Computed values

MnPS3 (space group C2/m) (on the r2SCAN+rVV10 structure) was studied in LC-ωPBE, where its theoretical minimum vertical gap between the valence and conduction bands equals 8.02 eV. As measured, it has an optical gap of 2.94 eV (with localised transitions between d levels at lower energies, at 5 K). Within vdW-DF-cx, Tl2O3 (space group Ia-3) is found to have an E<sub>form</sub> of -0.73 eV atom⁻¹. Experimentally, it has a formation enthalpy of -390.6 kJ/mol (298 K). manganese metasilicate (MnSiO<sub>3</sub>) (space group P2<sub>1</sub>/c, No. 14) was studied in optB88-vdW, where its elastic tensor component C<sub>33</sub> equals 237 GPa, its elastic tensor component C<sub>44</sub> equals 53.5 GPa and its elastic tensor component C<sub>66</sub> equals 40.3 GPa. ottemannite tin sesquisulfide (space group Pnma, No. 62) was studied in SCAN, where its V/N equals 24.5 Å^3/atom. Measurements on it find a volume of 23.34 Å³/atom (diffraction). fluorite-type lanthanum dihydride was studied in LAK, where its magnetic moment equals 0.04 Bohr magnetons per atom. Within LDA, spinel LiTi2O4 (space group Fd-3m) (remark: the same as without the splitting, since it is a metal in LDA) is found to have an ω<sub>max</sub>(Γ) with LO-TO splitting of 640 cm^-1. lime (calcium oxide) was studied in PBE0, where its theoretical minimum vertical gap between the valence and conduction bands equals 6.48 eV. Experiment gives it a smallest direct gap of 6.88 eV (NaCl type, single crystal, 2 K, direct gap at X point). Within LAK, In<sub>2</sub>BaO<sub>4</sub> (space group P2<sub>1</sub>/c, No. 14) is found to have a V/N of 15.3 Å^3/atom. Experimentally, In2BaO4 (P21/c) has a volume of 14.68 Å³/atom (diffraction). Within vdW-DF2, monoclinic potassium chlorate (space group P2<sub>1</sub>/m, No. 11) is found to have an E<sub>form</sub> of -0.78 eV atom⁻¹. Experimentally, it has a formation enthalpy of -397.7 kJ/mol, or -0.8244 eV/atom (298.15 K, National Bureau of Standards evaluation of thermochemical measurements). tetragonal LaC2 (space group I4/mmm) was studied in r2SCAN+D4, where its V/N equals 17.0 Å^3/atom. Experiment gives it a volume of 16.95 Å³/atom (diffraction). B2 CoTi was studied in BLYP, where its magnetic moment equals 0.45 Bohr magnetons per atom. Within DD-RSH-CAM with spin-orbit coupling, Sn<sub>2</sub>BaS<sub>5</sub> (space group Pccn, No. 56) (using the r2SCAN-rVV10 relaxed structure) is found to have a theoretical E<sub>g</sub> of 2.90 eV. In the lab, Sn2BaS5 (orthorhombic) shows a band gap of 2.35 eV (single crystal, approximate value). Within optB86b-vdW, Al<sub>20</sub>V<sub>2</sub>La (space group Fd-3m, No. 227) is found to have an a-axis lattice constant of 14.557 Å. In experiments on it, a = 14.623 Å (293 K, diffraction). KF (space group Fm-3m) was studied in HSEsol, where its Debye temp. equals 337 K. When it is measured, the Debye temperature is 328 K (NaCl structure, 298 K, from elastic constants). Within vdW-DF3-opt2, bytízite (Cu<sub>3</sub>SbSe<sub>3</sub>) is found to have a V/N of 20.5 Å^3/atom. Experimentally, Cu3SbSe3 (Pnma) has a volume of 20.70 Å³/atom (diffraction). Within r²SCAN, α-titanium silicon carbide is found to have an a-axis lattice constant of 3.067 Å and a lattice parameter c of 17.680 Å. Experimentally, Ti3SiC2 (P63/mmc) has a = 3.065, c = 17.67 Å (powder, XRD). Within RPBE, Pd2Si (space group P-62m) is found to have a v<sub>L</sub> of 4.99 km/s, a shear wave velocity of 2.25 km/s and a Debye temp. of 299 K. Experimentally, it has a Debye temperature of 337 K (calorimetric, low-temperature specific heat). Within B3LYP, B19 PdTi (space group Pmma, No. 51) is found to have a spin moment of titanium of 0.86 μB. SbF3 (space group Ama2) was studied in optB86b-vdW, where its E<sub>form</sub> equals -2.40 eV atom⁻¹. As measured, it has a formation enthalpy of -216.5 kcal/mol. Within r2SCANh, cubic perovskite potassium manganese fluoride (space group Pm-3m, No. 221) is found to have a theoretical E<sub>g</sub> of 4.55 eV. Within optB88-vdW, barium (Ba) (space group Im-3m, No. 229) is found to have a G<sub>iso</sub> of 6.02 GPa, a polycrystalline Young's modulus E of 15.0 GPa, an isotropic Poisson's ratio of 0.247, an elastic tensor component C<sub>11</sub> of 13.1 GPa, an elastic tensor component C<sub>12</sub> of 8.3 GPa and an elastic tensor component C<sub>13</sub> of 8.3 GPa. In experiments on Ba (Im-3m), the shear modulus is 4.9 GPa (bcc), the Young's modulus is 12.4 GPa (BCC, 298 K), the Poisson's ratio is 0.276 (bcc (A2)), the C11 is 12.6 GPa (single crystal) and the C12 is 8 GPa (single crystal). CdGdCsSe<sub>3</sub> (space group Cmcm, No. 63) was studied in revPBE+D3, where its spin moment of gadolinium equals 6.89 μB. Within r2SCAN-L, Zn<sub>2</sub>CaN<sub>2</sub> (space group P-3m1, No. 164) is found to have an E<sub>form</sub> of -0.50 eV atom⁻¹. Within optB86b-vdW, rock-salt NaF (space group Fm-3m) is found to have a V/N of 12.6 Å^3/atom. In the lab, NaF (Fm-3m) shows a volume of 12.44 Å³/atom (303 K, diffraction). delafossite palladium cobaltate was studied in r2SCAN+D3, where its V/N equals 10.1 Å^3/atom. Fe1 Gd1 O3 (space group No. 62) was studied in HSE06+D3, where its ε<sub>∞</sub> equals 5.12. monoclinic molybdenum dioxide (space group P2<sub>1</sub>/c, No. 14) was studied in rVV10, where its a-axis lattice constant equals 5.610 Å, its b equals 4.919 Å, its lattice parameter c equals 5.703 Å and its angle β between lattice vectors a and c equals 119.81 degrees. Measurements on MoO2 (P21/c) find a = 4.86, c = 2.79 Å (distorted rutile, rutile-type tetragonal cell of distorted structure, on the paper's own axes). RbYTe<sub>2</sub>O<sub>6</sub> (space group Pnma, No. 62) was studied in GGA-PBE, where its a-axis lattice constant equals 13.940 Å, its b equals 6.083 Å and its lattice parameter c equals 9.179 Å. Measurements on it find a = 13.728, b = 6.041, c = 8.632 Å (298 K, diffraction, on the paper's own axes). ferroelectric lithium tantalate (structure relaxed at the r²SCAN level) was studied in GLLB-SC, where its theoretical E<sub>g</sub> equals 6.50 eV. In the lab, it shows a band gap of 4.8 eV (powder, UV-vis diffuse reflectance). Within G₀W₀@HSE06, gamma-cesium lead iodide (space group Pnma, No. 62) (using the r2SCAN-rVV10 relaxed structure) is found to have a theoretical E<sub>g</sub> of 3.10 eV. L21 SnVFe<sub>2</sub> was studied in AM05, where its E<sub>form</sub> equals -0.08 eV atom⁻¹. Within HSE, Nb<sub>2</sub>K<sub>3</sub>AsSe<sub>11</sub> (space group Cc, No. 9) is found to have an a-axis lattice constant of 15.094 Å, a b of 13.308 Å, a lattice parameter c of 9.999 Å and an angle β between lattice vectors a and c of 99.62 degrees.